Calculated properties

AgI3 (space group P-6m2) by r2SCAN => ΔHf 0.0 eV per atom
ZnHfN2 (space group P3m1) by PBE => volumetric mass density 9.17 g/cc, atomization energy per atom 5.45 eV per atom
CaHf(BO3)2 (space group R-3) by PBEsol => ΔHf -3.0 eV per atom
TlLuW2O8 (space group P-3m1) by r²SCAN+rVV10 => calculated VBM–CBM gap 4.7 eV
NH4In2I3 (space group P3m1) by DD-r²SCANH with spin-orbit coupling => bandgap difference (lowest direct − fundamental, DD-r2SCANH) 0.04 eV
CsNaPdP2 (space group Cmcm) by r²SCAN+rVV10 => atomic volume 27 Å3/atom
MgZn3S4 (space group P-43m) by HSE06 => calculated VBM–CBM gap 3.6 eV [measured: Zn0.75Mg0.25S (alloy, P63mc): band gap = 3.95 eV (film, 300 K, optical transmission)]
Ca2TiGeO6 (space group P21/m) by r2SCAN => atomic volume 11 Å3/atom
TiGe2O6 (space group R3), ISPIN = 1 by r²SCAN+rVV10 => atomic volume 10 Å3/atom
LuSbO3 (space group R-3), gap: G0W0 by the Bethe-Salpeter equation (on r²SCAN's bands, from G0W0's gap) => calculated excitation energy of the lowest bright exciton (using the G0W0 quasiparticle gap) 4.97 eV
Ni2Al2Ge (space group P-3m1) by r2SCAN => r2SCAN resistivity of a square wire of width 8 nm at 300 K 17.4 μΩ cm
LiTiO2 (space group Fddd) by r²SCAN+U => net spin moment 0.0 μB/atom
ammoniated mercury (Hg(NH2)Cl) (space group Pmma) by r²SCAN+D3 => net spin moment 0.0 μB/atom
Rb2LiYCl6 (space group Fm-3m) by r²SCAN+rVV10 => net spin moment 0.0 μB/atom
RbHSO4 (space group P1) by HSE06 => ΔHf -1.6 eV per atom [measured: RbHSO4 (orthorhombic): formation enthalpy = -273.7 kcal/mol]
tetragonal barium peroxide (space group I4/mmm), gap: G0W0 by the Bethe-Salpeter equation (on r²SCAN's bands) => Bethe-Salpeter binding energy Eb of the first singlet exciton 0.604 eV, energy of the first non-dark singlet exciton relative to the lowest singlet 105 meV, exciton singlet–triplet splitting 998.6 meV